Computed values

When trigonal K₂ThSb₂ (space group P-3m1, No. 164) is calculated with r2SCAN+D3(BJ)-ATM+SOC, the volume is 37 Å³/atom.
When cubic Cs₂NaAlF₆ (space group Fm-3m, No. 225) (under biaxial strain of +1% in the (001) plane) is calculated with hybrid DFT (HSE06), the volume is 16 Å³/atom. As measured, unstrained Cs2NaAlF6 (R-3m) has a volume of 16.46 Å³/atom (diffraction).
We ran TM on tetragonal InGaAl₂P₄ (space group P-42m, No. 111) (+2.4% strain along [001], no Poisson relaxation) and found that its computed smallest direct gap is 1.584 eV.
We ran EAM (force field) on orthorhombic TaW₃Ni₂ (space group Fmm2, No. 42) and found that its volume is 14 Å³/atom.
We ran DFT (LDA) on In3GaS3Se3 (space group R3) (-3% biaxial strain in the (0001) plane) and found that its energy relative to the unstrained cell is 19.85 meV/atom and its mean in-plane stress, positive in tension is -4.857 GPa.
When tetragonal Sr₂Cu₂InSi (space group P4mm, No. 99) is calculated with vdW-DF2, the energy of formation is -0.3 eV/atom.
When BaMgGa3 (space group I-4m2) is calculated with WC, the computed band gap is 0.0 eV.
When hexagonal LuVN₂ (space group P6₃/mmc, No. 194) is calculated with PET-MAD-S 1.6 (machine-learned potential), the elastic constant C44 is 148.8 GPa, the Poisson's ratio (Hill average) is 0.216, the longitudinal speed of sound in a polycrystal is 6.636 km/s, the transverse speed of sound in a polycrystal is 3.993 km/s and the elastic Debye temperature is 599.3 K.
When tetragonal ScGaAl₂N₄ (space group P4mm, No. 99) is calculated with MS0, the hole mass (harmonic mean over directions) is 0.367 m_e.
When Ti3C (space group Cmcm) is calculated with DFT (r2SCAN), the density of states within about 0.2 eV of the Fermi level is 0.822 states/eV per atom.
We ran DFT (PBEsol) on rhombohedral K₂LiP (space group R3m, No. 160) and found that its elastic constant C44 is 5.32 GPa and its Poisson's ratio (Hill average) is 0.202.
When orthorhombic Pd₄SiGe (space group Imma, No. 74) is calculated with DFT (r2SCAN), the volume is 15 Å³/atom.